ordered Hf0.5Zr0.5Se0.5Te1.5 (space group Cm) by MGGAC (remark: doubtful: so small a gap may close between the k-points) => calculated VBM–CBM gap 0.04 eV
Y3Ni2Au (space group P4/mmm) by LDA => density of states within about 0.2 eV of the Fermi energy 0.751 states/eV per atom
2H-BaNiO3 (space group P63/mmc), -2% uniaxial strain along [0001] by SevenNet-0 (machine-learned potential) => mean atomic volume 13.5 Å^3/atom; vs expt.: unstrained BaNiO3 (P63/mmc): volume = 13.20 Å³/atom (diffraction)
In2Al2P3As (space group P3m1) by HSE06 => calculated VBM–CBM gap 1.75 eV
Co8AgPd (space group C2/m) by PBEsol => net magnetization 1.36 μ_B/atom
Ba2Sr3Pd (space group Immm), (001) in-plane biaxial strain of -2.4% by PBEsol => calculated VBM–CBM gap 0.00 eV
alumina (Al2O3) (space group P63/mmc) by LDA (remark: without LO-TO splitting) => maximum zone-center phonon frequency (no LO-TO splitting) 857 cm⁻¹; vs expt.: Al2O3 (corundum, R-3c): highest zone-centre phonon = 751 cm⁻¹ (ceramic, Raman backscattering)
lithium orthotellurate (Li6TeO6) (space group R-3) by AM05 => calculated lowest direct bandgap 3.727 eV
CsBrCl2 (space group P63/mmc) by LDA => ΔH_f -1.30 eV/atom
Cu5Au (space group C2/m) by PBEsol => ΔH_f -0.01 eV/atom
RuRh3 (space group Pmmm) by vdW-DF2 => ΔH_f 0.02 eV/atom
ordered CuGe2Sb2.5As0.5 (space group Cm) by HSE06 => mean atomic volume 26.7 Å^3/atom
BaTaO3 (space group Pm-3m) by HSE06 => density of states within about 0.4 eV of the Fermi energy 0.201 states/eV per atom
α-tantalum hemicarbide (space group P-3m1) by rev-vdW-DF2 => mean atomic volume 13.7 Å^3/atom; vs expt.: volume = 13.77 Å³/atom (293 K, diffraction)
HfNiBi (space group F-43m), (110) in-plane biaxial strain of +3% by PBEsol => softest optical mode frequency at q = 0 (negative if unstable) 117.1 cm⁻¹
NiCu (space group Pm-3m) by PBEsol+SOC => net magnetization 0.11 μ_B/atom
alpha-Sr2VO4 (space group I4/mmm), +2% biaxial strain in the (001) plane by r²SCAN => mean atomic volume 13.4 Å^3/atom; vs expt.: unstrained Sr2VO4 (I4/mmm): volume = 13.22 Å³/atom (diffraction)
BeZnSi2P4 (space group I-4) by PBEsol => softest optical mode frequency at q = 0 (negative if unstable) 130.5 cm⁻¹
FeCo2PtN (space group P4/mmm) by SevenNet-0 (machine-learned potential) (remark: without LO-TO splitting) => maximum zone-center phonon frequency (no LO-TO splitting) 469 cm⁻¹
MnZnGe (space group I4/mmm) by PBEsol => net magnetization 0.72 μ_B/atom
Sr2ScAlO6 (space group Fm-3m) by PBEsol => Poisson's ratio (Voigt–Reuss–Hill average) 0.307, longitudinal wave velocity of the polycrystalline aggregate 7.079 km s⁻¹, polycrystalline transverse sound velocity 3.739 km s⁻¹, Debye temperature from elastic wave velocities 541.2 K
WMoN (space group P4/nmm) by SG4 => mean atomic volume 11.8 Å^3/atom
Ti3Se2S4 (space group C2/m), at 1 GPa by r2SCAN+D3(BJ) (remark: without LO-TO splitting) => maximum zone-center phonon frequency (no LO-TO splitting) 371 cm⁻¹
BaCaNi (space group P21/m) by PBEsol => mean atomic volume 33.0 Å^3/atom